Computed values

SrH4O3 (space group No. 26) / PET-OMat-S+D3(BJ) (machine-learned potential) / average volume per atom: 9 A^3/atom
SrAl2HfO6 (space group No. 155) / GGA-PBEsol / average volume per atom: 10 A^3/atom
Zr3Mg (space group Pm-3m) / EAM (force field) / average volume per atom: 23 A^3/atom
La2MoN2O2 (space group No. 187), at 6 GPa / GGA-PBEsol / average volume per atom: 14 A^3/atom
ordered Ge0.25Si0.75O2 (space group No. 156) / rigid-ion Morse (force field) / average volume per atom: 18 A^3/atom
CaTiO3 (space group No. 99) / GGA-PBE / average volume per atom: 13 A^3/atom; vs experiment: CaTiO3 (Pnma): volume = 11.17 Å³/atom (diffraction)
ordered In0.5Ga0.5Se0.5Te0.5 (space group No. 187), +3.6% uniaxial strain along [11-20] / PBE+D3 / average volume per atom: 31 A^3/atom
LiFeP (space group No. 129), +1.5% uniaxial strain along [001] / r²SCAN / average volume per atom: 13 A^3/atom